| Compound | Space group | Theory | V/N [Å³/atom] | experimental value |
|---|---|---|---|---|
| Al4(P2S6)3 | C2 | r2SCAN+rVV10 | 20.4 | - |
| SrH4P2O6 | P-1 | HSE06+D3 | 11.2 | volume 11.73 Å³/atom (diffraction) |
| orthorhombic magnesium germanium nitride | Pna2_1 | r2SCAN+rVV10 | 11.7 | - |
| Hf3AlN | Cmcm | r2SCAN meta-GGA | 16.6 | - |